Simulation summary

compound, symmetry, functional, result, experimental value
L12 CrPt3, -, SCAN, lattice parameter a 3.863 Å, a = 3.874 Å (quoted Cr-Cr distance along the cube edge)
rock-salt LaS, Fm-3m, MS2, bulk modulus B 87 GPa, bulk modulus 83 GPa (fcc)
monoclinic cupric fluoride, "P21/c, no. 14", revTPSS, m_spin(Cu) 0.68 μB, "ordered moment 0.75 μB (monoclinic distorted rutile, for Cu, neutron powder diffraction)"
C15 LaRh2, -, LDA, magnetization M 0.0 Bohr magnetons per atom, -
B1 lithium chloride, -, MS2, bulk modulus B 37 GPa, bulk modulus 29.9 GPa (ultrasonic)
cubic double perovskite barium zinc tungstate, -, vdW-DF3-opt2, mean atomic volume 13 Å3/atom, volume 13.37 Å³/atom (diffraction)
epsilon-tellurium tetraiodide, -, MS2, mean atomic volume 46 Å3/atom, -
cyanospinel zinc potassium cyanide, -, vdW-DF2, effective isotropic shear modulus μ 3.85 GPa; effective isotropic Young modulus Y 10.8 GPa; orientation-averaged Poisson's ratio 0.408; c11 26.8 GPa; c12 16.1 GPa; c13 16.1 GPa, -